Q: What does HSE12 give for tetragonal AlNaSe₂ (I-42d)?
A: The calculated lowest direct band-gap energy E_dir is 3.953 eV and the orientationally averaged effective hole mass (harmonic average) is 0.593 m0.

Q: What does rMGGAC give for monoclinic C₇H₅IO₂ (P2₁)?
A: The calculated lowest direct band-gap energy E_dir is 2.627 eV.

Q: What does r²SCAN+rVV10 give for monoclinic TaPb₂ScO₆ (P2₁/c)?
A: The calculated lowest direct band-gap energy E_dir is 3.009 eV.

Task: estimate the DFT (LDA) result for orthorhombic BaP₂O₄H₄ (Ccce) (under uniaxial strain of +0.5% in the [001] direction).
Answer: calculated lowest direct band-gap energy E_dir 4.819 eV

Q: What does DD-r²SCANH give for LiTaO2 (P63/mmc)?
A: The calculated lowest direct band-gap energy E_dir is 2.854 eV.

Task: estimate the MN12-SX result for BiTe2I4 (P-1).
Answer: calculated lowest direct band-gap energy E_dir 1.159 eV

Q: What does DFT-HSE06 give for stannite-type CdCu₂SiTe₄ (under biaxial strain of -2.4% in the (110) plane)?
A: The calculated lowest direct band-gap energy E_dir is 1.180 eV, the orientationally averaged effective hole mass (harmonic average) is 0.251 m0, the energy relative to the unstrained structure is 9.544 meV/atom and the mean in-plane stress (negative in compression) is -2.337 GPa.

Q: What does HSE06@PBE give for ZnGaAlS4 (I-4) (-1.2% biaxial strain in the (001) plane)?
A: The calculated lowest direct band-gap energy E_dir is 4.043 eV.

Experiment gives Mg2GeO4 (spinel, Fd-3m) an optical gap of 5.1 eV (film, spectroscopic ellipsometry).
Task: estimate the DFT (LDA) result for tetragonal magnesium orthogermanate (I-42d) (under biaxial strain of -3% in the (001) plane).
Answer: calculated lowest direct band-gap energy E_dir 3.280 eV

Q: What does DFT (LDA) give for cubic AlIrTiMg (F-43m)?
A: The calculated lowest direct band-gap energy E_dir is 1.298 eV.

Task: estimate the DFT (LDA) result for Rb2AgLaCl6 (Fm-3m).
Answer: calculated lowest direct band-gap energy E_dir 3.459 eV

Task: estimate the DFT-HSE06 result for monoclinic Cd₃Ge₅Se₂Te₆ (Cm) (remark: doubtful: the gap is so narrow that the bands may be crossed or inverted).
Answer: calculated lowest direct band-gap energy E_dir 0.623 eV

Q: What does r²SCAN50 give for rhombohedral ZrBi₂SnO₆ (R3) (+3% shear, axes [0001] and [1-100])?
A: The calculated lowest direct band-gap energy E_dir is 5.472 eV.

Q: What does DFT-r2SCAN give for monoclinic PbTl₂HgBr₄ (C2/m) (under biaxial strain of -1.5% in the (100) plane)?
A: The calculated lowest direct band-gap energy E_dir is 2.574 eV.

Task: estimate the PBE0 result for trigonal PoBiBr (P3m1) (+3% [11-20] uniaxial strain, lateral dimensions fixed).
Answer: calculated lowest direct band-gap energy E_dir 1.680 eV and median of the energy distribution of optical transitions 4.154 eV

Task: estimate the DFT (LDA) result for trigonal Al₂LuYO₆ (P-3m1) (under uniaxial strain of +1% in the [1-100] direction).
Answer: calculated lowest direct band-gap energy E_dir 3.860 eV

Task: estimate the DD-r²SCANH result for rhombohedral USrCa₂O₆ (R-3).
Answer: calculated lowest direct band-gap energy E_dir 5.390 eV

Task: estimate the PBE0 result for cubic AgCs₂SbF₆ (Fm-3m).
Answer: calculated lowest direct band-gap energy E_dir 5.183 eV and median of the energy distribution of optical transitions 12.21 eV

Experiment gives unstrained GaCd2AgSe4 (Pmn21) a band gap of 1.7 eV (293 K, optical absorption edge).
Q: What does DFT-r2SCAN give for monoclinic GaCd₂AgSe₄ (Cm) (+2% biaxial strain parallel to (010), zero out-of-plane strain) (remark: doubtful: the gap is so narrow that the bands may be crossed or inverted)?
A: The calculated lowest direct band-gap energy E_dir is 0.015 eV.

Experimentally, CdSe (α, P63mc) has a band gap of 1.74 eV (298 K).
Q: What does HSE06+D3(BJ) give for hexagonal cadmium selenide (P6₃/mmc) (initial structure: NiAs type)?
A: The calculated lowest direct band-gap energy E_dir is 1.089 eV.

Task: estimate the evGW0@PBEsol result for rhombohedral Ga₇P₄As₃ (R3m).
Answer: calculated lowest direct band-gap energy E_dir 1.862 eV

Task: estimate the RS-DDH result for ScBr2I (C2/m) (+2.4% biaxial strain in the (001) plane).
Answer: calculated lowest direct band-gap energy E_dir 4.610 eV

Measurements on In0.5Al0.5P (alloy, F-43m) find a smallest direct gap of 2.69 eV (film, 5 K).
Task: estimate the GW (G₀W₀@PBE) result for trigonal ordered In₀.₅Al₀.₅P (P3m1).
Answer: calculated lowest direct band-gap energy E_dir 2.147 eV

Q: What does SCAN+rVV10 give for Ge3Si3N8 (R3)?
A: The calculated lowest direct band-gap energy E_dir is 3.526 eV.